compound  space group  system  theory  result  measured
CaMgCu2Al2  P-3m1, #164  -  SevenNet-0 (machine-learned potential)  heat of formation -0.3 eV atom⁻¹  -
Au4Ag2Cd3  C2/m, #12  under biaxial strain of -0.8% in the (010) plane  HLE17  electronic DOS in a window of about ±0.2 eV centered on the Fermi energy 0.284 states/eV per atom  -
β-manganese monoboride  -  under uniaxial strain of -1.5% in the [010] direction  PBEsol  cell length a 5.391 Å; unit-cell parameter b 2.918 Å; c lattice constant 4.081 Å; mass per unit volume 6.801 g/cm³; average nearest-neighbour interatomic distance 1.957 Å; minimum first-shell coordination distance d_min of B 1.784 Å  MnB (Pnma): a = 5.563, b = 2.977, c = 4.147 Å (300 K, diffraction, on the paper's own axes); unstrained MnB (Pnma): density 6.2 g/cm³ (288 K)
SbNiF6  R-3  at 6 GPa  HSE06  largest local spin magnetic moment μ_spin 1.737 μ_B  -